Computed values

* tetragonal Sc$_{4}$AsS$_{4}$ [I4/m, no. 87]: MS1 N(E) within ~0.2 eV of E$_{F}$ 0.279 states/eV per atom
* CoIn3 [P42/mnm], +0.75% uniaxial strain along [110]: GGA-PBEsol E(ε) − E(0) 0.431 meV atom⁻¹, uniaxial tensile stress (negative in compression) 0.923 GPa
* tetragonal Cr$_{2}$Nb$_{3}$ [P4/mmm, no. 123]: mBEEF calculated energy band gap 0.00 eV
* rhombohedral PtRb$_{4}$As$_{2}$ [R$\bar{3}$m, no. 166], under 6 GPa: GGA-PBEsol V/N 30.8 Å³/atom
* tetragonal InPd$_{5}$Sb [P4/mmm, no. 123]: HSE06 (remark: doubtful: it includes the strain energy of another functional's geometry) formation energy per atom -0.70 eV per atom
* CrCoGe [P63/mmc]: PBEsol+SOC N(E) within ~0.2 eV of E$_{F}$ 1.019 states/eV per atom, maximum local spin moment 1.718 μB, largest magnitude of the atomic orbital moment μ$_{L}$ 0.027 μB
* tetragonal Sn$_{2}$PtSrGe [I4mm, no. 107]: PET-OMat-S (machine-learned potential) formation energy per atom -0.62 eV per atom
* orthorhombic WTaAs$_{2}$ [Imm2, no. 44]: r²SCAN θ$_{D}$ from elastic constants 396.4 K
* wurtzite InSb [P6$_{3}$mc, no. 186]: PET-OMat-S+D3(BJ) (machine-learned potential) lowest Γ-point phonon frequency excluding acoustic modes (imaginary reported as negative) 20.92 cm⁻¹
* rhombohedral Zr$_{4}$HfCN$_{4}$ [R3m, no. 160]: MACE-MPA-0 (machine-learned potential) V/N 12.3 Å³/atom
* hexagonal AlZnY [P6$_{3}$/mmc, no. 194], -3.6% (0001) biaxial strain: r²SCAN V/N 20.0 Å³/atom
* Hf2S3Se [Fmm2], at 12 GPa: LDA N(E) within ~0.2 eV of E$_{F}$ 0.436 states/eV per atom
* orthorhombic NiCo$_{5}$ [Cmmm, no. 65]: EAM (force field) (remark: without LO-TO splitting) highest-frequency Γ mode without LO–TO splitting 316 cm⁻¹
* orthorhombic LiNa$_{3}$O$_{4}$ [Amm2, no. 38]: HSE12s calculated lowest direct bandgap 4.613 eV
* hexagonal Ag$_{6}$La$_{2}$Ca [P6/mmm, no. 191]: r²SCAN formation energy per atom -0.27 eV per atom
* orthorhombic Cu$_{2}$CaO$_{3}$ [Pmmn, no. 59], [100] axis strained uniaxially by -3%: GGA-PBEsol N(E) within ~0.4 eV of E$_{F}$ 0.286 states/eV per atom, E(ε) − E(0) 5.360 meV atom⁻¹, uniaxial tensile stress (negative in compression) -4.457 GPa
* cubic GaLiC$_{4}$N$_{4}$ [P$\bar{4}$3m, no. 215]: GGA-PBEsol (remark: doubtful) average electron effective mass 2.46 m₀
* orthorhombic Al$_{6}$ZnMgEu$_{2}$ [C222, no. 21], +1.5% (100) biaxial strain: HISS V/N 22.4 Å³/atom
* ZrPtAl [P-62m], -3% uniaxial strain along [1-100]: HSE06 (remark: doubtful: the average over energy may be far from the value at the Fermi level itself, and can even change the other way) N(E) within ~0.2 eV of E$_{F}$ 0.520 states/eV per atom
* trigonal AlGa$_{4}$InN$_{6}$ [P3, no. 143]: HSE06 optical reflectance for 589 nm light 15.40 %, optical constant n at 589 nm 2.292, k (589 nm) 0.000, optical constant n at 193 nm 2.765, k (193 nm) 0.785
* trigonal K$_{2}$CsI$_{3}$ [P$\bar{3}$m1, no. 164]: PET-MAD-S 1.6+D3(BJ) (machine-learned potential) bulk modulus 12 GPa
* trigonal Ti$_{2}$TaSiC$_{4}$ [P3m1, no. 156], -3% (10$\bar{1}$0) biaxial strain: AM05 N(E) within ~0.2 eV of E$_{F}$ 0.273 states/eV per atom
* O3-CoNaO$_{2}$ [R$\bar{3}$m, no. 166], [1$\bar{1}$00] axis strained uniaxially by -1%: GGA-PBEsol V/N 9.2 Å³/atom
* monoclinic Al$_{2}$Li$_{2}$SeTe$_{3}$ [C2, no. 5]: SevenNet-0 (machine-learned potential) bulk modulus 27 GPa
* trigonal MnS$_{2}$ [P$\bar{3}$m1, no. 164]: HSE12s calculated energy band gap 0.00 eV; vs experimental value: MnS2 (Pa-3): band gap = 2.0 eV (approximate value quoted from Zhou et al.)
* Zr2SnP [P63/mmc]: HSE06 calculated energy band gap 0.00 eV
* B$_{2}$NP, 2D slab: HSE06 calculated energy band gap 2.81 eV
* rhombohedral Al$_{5}$Ga$_{2}$P$_{7}$ [R3m, no. 160], [11$\bar{2}$0] axis strained uniaxially by -1%: GGA-PBEsol calculated energy band gap 1.29 eV
* trigonal Ge$_{3}$Cl$_{4}$Br$_{2}$ [P$\bar{3}$m1, no. 164], cell parameters taken from Sn$_{3}$Cl$_{4}$Br$_{2}$: r2SCAN+rVV10 reciprocal of the direction-averaged inverse hole effective mass 1.704 m₀
* monoclinic C$_{10}$H$_{9}$BrClNO$_{2}$ [P2$_{1}$, no. 4], under 8 GPa: r2SCANh calculated energy band gap 4.46 eV
* CaInVF6 [P312], -1% uniaxial strain along [0001]: TASK N(E) within ~0.2 eV of E$_{F}$ 0.659 states/eV per atom, degree of spin polarisation around E$_{F}$ 100 %, maximum local spin moment 1.994 μB
* GaAl3N2P2 [P3m1], -1.5% biaxial strain in the (11-20) plane: OFR2 V/N 15.0 Å³/atom